{"compound": "InScAl₂O₆", "space_group": "P2₁/c, monoclinic", "method": "r2SCAN+rVV10", "volume [Å³/atom]": 10.8}
{"compound": "Os2Ru2GeSn3", "space_group": "P1", "method": "GGA-PBEsol", "volume [Å³/atom]": 16.4}
{"compound": "L12 YAl3", "space_group": "Pm-3m", "method": "r²SCAN", "volume [Å³/atom]": 19.1}
{"compound": "CoNiGeSi", "space_group": "Pmc2₁, orthorhombic", "method": "SevenNet-l3i5 (machine-learned potential)", "volume [Å³/atom]": 12.7}
{"compound": "WSiC₂", "space_group": "R3m, rhombohedral", "method": "PET-OMat-S (machine-learned potential)", "volume [Å³/atom]": 11.7}
{"compound": "NbW₃S₈", "space_group": "Cm, monoclinic", "method": "rev-vdW-DF2", "volume [Å³/atom]": 18.0}
{"compound": "HfZrSe4", "space_group": "P21/m", "method": "PBE+D3(BJ)", "volume [Å³/atom]": 24.3}
{"compound": "D022 tantalum trialuminide", "observed": "volume 15.75 Å³/atom (293 K, diffraction)", "method": "GGA-PBE", "volume [Å³/atom]": 15.9}
{"compound": "Sb₂Se₂Te", "space_group": "R3m, rhombohedral", "observed": "volume 28.79 Å³/atom (diffraction)", "method": "PBE+D3(BJ)", "volume [Å³/atom]": 27.9}
{"compound": "gallium monosulfide (GaS)", "space_group": "R3̄m, rhombohedral", "observed": "GaS (P63/mmc): volume 21.57 Å³/atom (diffraction)", "method": "r2SCAN+D3(BJ)", "volume [Å³/atom]": 21.7}
{"compound": "Ni₂InSb", "space_group": "Pmn2₁, orthorhombic", "method": "GGA-PBEsol", "volume [Å³/atom]": 16.0}
{"compound": "BaSrScNbO6", "space_group": "P4/nmm", "method": "GGA-PBE", "volume [Å³/atom]": 14.0}